Calculated properties

Compound, Symmetry, Case, Method, Remark, Result, expt.
Al1 Cl6 Cs2 Na1, Fm-3m, "neutral vacant chlorine site, 30 atoms per supercell", r²SCAN, -, net spin magnetization integrated over the cell 1 μ_B; maximum local spin moment 0.176 μ_B, -
Ir3NiPt2Cu3, P31m, -, PBE, -, volume per atom 13.7 Å3/atom, -
Ca1 Ge1 Hg1 Sb2, P-6m2, "scandium incorporated on the calcium sublattice, 25% Sc substitution", r²SCAN, -, density of states N(E) averaged over approximately E_F ± 0.4 eV 0.387 states/eV per atom, -
Al2 Ga3 P1 Sb4, Cm, -, PBE+D3, doubtful: it includes the strain energy of another functional's geometry, E_f -0.20 eV atom⁻¹, -
Lu1 O3 Y1, P3m1, -, PBE, -, cell parameter a 3.637 Å; cell length c 17.59 Å, -
O1 S1 Sn1, P213, "neutral copper in an interstitial position, relative to the pure elements, supercell of 24 atoms", PET-OMAD-S (machine-learned potential), -, formation enthalpy 0.89 eV, -
LiFeTiO4, C2, -, mBJ, -, maximum local spin moment 4.028 μ_B, -
L12 LaSn3, -, "(111) face, 11.1-Å-thick slab", PBEsol, doubtful: it includes the strain energy of another functional's geometry, E_surf 0.61 J m-2, -
Pd1 Se2, Pa-3, "(100) face, 12.4-Å-thick slab", PBEsol, -, E_surf 0.36 J m-2, -
Pd, Fm-3m, -, LDA, -, volume per atom 14.1 Å3/atom, volume 14.75 Å³/atom (diffraction)
zinc-blende GaSb, F-43m, "neutral vacant gallium site, 32 atoms per supercell", PBEsol, doubtful, net spin magnetization integrated over the cell 0.006 μ_B; maximum local spin moment 0.000 μ_B, -
N2 O1 Ti2, Cmc21, "neutral native nitrogen interstitial, 30 atoms per supercell", PBE, -, max. displacement of host atoms 0.668 Å, -
Mo6 W1, R-3, -, EAM (force field), -, volume per atom 15.7 Å3/atom, -
Pd2InAs, Pmn21, "(100) surface, 3.5 Å film", PBEsol, -, density of states N(E) averaged over approximately E_F ± 0.2 eV 0.650 states/eV per atom, -
Al2 In1 N6 Sc3, C2, "neutral scandium antisite on the aluminum site (site 2 of 2), 36 atoms per supercell", r²SCAN, -, calculated maximum gap around the Fermi energy 1.617 eV; calculated energy gap between occupied and unoccupied states 1.617 eV, -
body-centered cubic Nb, -, -, PBEsol, -, cell parameter a 3.268 Å, "a = 3.294 Å (bcc, 293 K, X-ray diffraction)"
Nb3VN4, P-6m2, -, SevenNet-l3i5 (machine-learned potential), -, E_f -0.98 eV atom⁻¹, -
SrSi2, I41/amd, -, PBEsol, -, density of states N(E) averaged over approximately E_F ± 0.4 eV 0.282 states/eV per atom, -
As1 In4 Sb3, P-43m, -, WC, -, volume per atom 33.5 Å3/atom, -
TaNbC2, R-3m, "Hf substituting for Nb, 1 in 7", LDA, -, density of states N(E) averaged over approximately E_F ± 0.4 eV 0.319 states/eV per atom, -
Al3 Ga1 O6, R-3, "(11-20) face, 7.3-Å-thick slab", PBE0@PBE, -, calculated smallest direct gap 5.570 eV, "Al3 Ga1 O6 (alloy, R-3c): band gap 7.88 eV (film, XPS energy-loss onset)"
Bi3 N8 V3, Pm, "hafnium incorporated on the vanadium sublattice (site 3 of 3), 1 out of 6", r²SCAN, -, ΔE_sub -0.45 eV, -
Ni4 W1, I4/m, -, PET-OMat-S (machine-learned potential), -, volume per atom 11.7 Å3/atom, volume 11.67 Å³/atom (diffraction)
Al3 Rh1, Pm-3m, -, rSCAN, doubtful, average Fermi velocity 6.058 10⁵ m/s, -